Computed values

r2SCAN meta-GGA run on intermetallic PdBi (P213) finished: volume = 21.6 Å³/atom; vs measured: PdBi (P63/mmc): volume 22.04 Å³/atom (diffraction)
r2SCAN+rVV10 run on LiBaCd3P3 (R3m) finished: volume = 22.9 Å³/atom